Simulation summary

Li2Ga2O(BO3)2 [C2] was studied in DFT-HSE06, where its calculated minimum direct band gap equals 5.86 eV, its ρ equals 3.02 g/cm3 and its signed distance to the hull of all other phases (positive above) equals 21 meV/atom.
CuNiO(SO4) [C2/c] was studied in r2SCAN+U, where its ρ equals 4.48 g/cm3.
Within DFT-r2SCAN, CaMnGa [P4/nmm] is found to have an atomic volume of 22.6 A^3/atom.
MgThTeO6 [P312] was studied in DFT-r2SCAN, where its ρ equals 6.79 g/cm3, its signed distance to the hull of all other phases (positive above) equals -11 meV/atom and its cohesive energy equals 5.59 eV/atom.
Within DFT-PBE, Sr2Mn2PdSb4 [P4mm] is found to have a calculated energy gap of 0.00 eV.
double perovskite Sr2InSbO6 was studied in an optimally tuned hybrid with spin-orbit coupling, where its calculated energy gap equals 4.31 eV. Experiment gives Sr2InSbO6 (P21/c) a band gap of 4.2 eV (powder, diffuse reflectance).
CoSiSe [P2_1/c] was studied in DFT-r2SCAN, where its bulk elastic modulus equals 135 GPa.
ordered Ge0.5Si0.5H3 [R3m] was studied in r2SCAN+D4, where its heat of formation equals 0.06 eV/atom.